Computed values

Calculations on Cu5ZnS4Te2 in P3m1 with PBE+D3(BJ) yield an a of 3.789 Å and a lattice constant c of 18.66 Å.

Calculations on the (11-20) facet of calcium gallium arsenide CaGa2As2 in R-3m, #166 (4.0 Å film) with GGA-PBE yield a CBM depth below vacuum of 3.04 eV.

With PBE0@PBE, we obtain for the (0001) surface of beta-Ge3N4 in P63/m (4.6 Å film) a CBM depth below vacuum of 5.10 eV.

With GGA-PBE, we obtain for a neutral missing magnesium atom (site 2 of 3) in Ca-Mg-Hf compound CaMg4Hf in P-6m2, #187 (36-atom cell) an average DOS within approximately ±0.4 eV of the Fermi level of 0.969 states/eV per atom.

With GGA-PBE, we obtain for the (0001) surface of Pt2Rh in P-3m1 (13.6 Å film) a surface energy of 1.35 J m-2.

With PBE+D3(BJ), we obtain for a sheet of 3R-MoS2 in R3m (4 layers) an energy of cleavage of 0.55 J m-2.

Calculations on Si4GeC3 in P-43m, #215 with revPBE (remark: doubtful) yield an average DOS within approximately ±0.4 eV of the Fermi level of 0.093 states/eV per atom.

With PBE+D3(BJ), we obtain for a sheet of indium gallium selenide InGaSe2 in P-3m1, #164 (4 layers) an energy of cleavage of 0.29 J m-2.

Calculations on 3C-aluminum nitride with r²SCAN yield an atomic volume of 10.4 Å^3/atom. When AlN (P63mc) is measured, the volume is 10.43 Å³/atom (diffraction).

Calculations on nitrogen replacing oxygen (5-fold site) in titanium oxide Ti4O5 in I4/m, #87 (1 in 20) with SevenNet-0 (machine-learned potential) yield a substitution energy of 1.87 eV.

With DFT-LDA, we obtain for a neutral missing selenium atom in nickel selenide in R3m, #160 (30-atom cell, Se-rich) (remark: doubtful: it includes the strain energy of another functional's geometry) a defect formation energy of 2.88 eV.

Calculations on carbon replacing nitrogen in hafnium tantalum nitride HfTaN2 in P-6m2, #187 (1 in 18) with DFT-LDA yield an a of 3.009 Å, a lattice constant c of 5.460 Å, an avg. dopant–NN distance (6 neighbors) of 2.204 Å and a ΔV/V (per-atom volumes) of 0.308 %.

With r²SCAN, we obtain for Al2PAs in R3m, #160 a calculated energy gap of 1.75 eV.

With SevenNet-0 (machine-learned potential), we obtain for a TiGeO4(001) slab in I41/a, #88 (5.1 Å film) (remark: doubtful: the cells may differ in a second way, such as a distortion that only some of them made, so their differences needn't come from the stated change) a surface energy of 0.28 J m-2.

Calculations on a tetragonal lanthanum dicarbide(110) slab (5.5 Å film) with GGA-PBEsol yield an average DOS within approximately ±0.2 eV of the Fermi level of 0.325 states/eV per atom.

Calculations on a neutral Bi-on-Sb antisite in La2SbBi in R-3m (28-atom cell) with DFT-LDA yield an average DOS within approximately ±0.4 eV of the Fermi level of 0.194 states/eV per atom.

With optB86b-vdW, we obtain for the (11-20) facet of millerite (nickel(II) sulfide) (18.8 Å film) an average DOS within approximately ±0.2 eV of the Fermi level of 0.442 states/eV per atom.

With r2SCAN+D4, we obtain for the lanthanum zinc silicide LaZn3Si2 in P6/mmm, #191 an average DOS within approximately ±0.4 eV of the Fermi level of 0.412 states/eV per atom.

With PET-OMAD-S (machine-learned potential), we obtain for Al3GaPSb3 in Amm2 a Voigt–Reuss–Hill shear modulus of 28.28 GPa, a Young's modulus E in the Hill approximation of 72.54 GPa, a frequency of the highest optical mode at Γ in the computed cell of 371.7 cm-1, a ΔE_mix vs. Amm2 Ga4PSb3 and Amm2 Al4PSb3 of 17.98 meV atom⁻¹, a Poisson's ratio (Hill) of 0.283 and a Vickers hardness HV from an empirical formula of 4.270 GPa.

With r²SCAN, we obtain for zinc replacing gold in Ni-Au compound Ni7Au in Fm-3m, #225 (1 in 4) (remark: doubtful) a spin polarisation in the vicinity of the Fermi level of -75.25 % and a total spin magnetic moment of the cell of 19.99 μ_B.

With GGA-PBEsol, we obtain for ferroselite (iron diselenide) an atomic volume of 15.9 Å^3/atom. When it is measured, the volume is 16.61 Å³/atom (diffraction).

With GGA-PBE, we obtain for Si2CGe in P3m1, #156 an a of 3.482 Å and a lattice constant c of 17.84 Å.

Calculations on a sheet of molybdenum tungsten sulfide MoW2S6 in Cm, #8 (1 layer) with PBE+D3(BJ) yield a CBM effective mass of 0.38 mₑ.

With GGA-PBEsol, we obtain for cubic aluminum phosphide a frequency of the highest optical mode at Γ in the computed cell of 433.8 cm-1.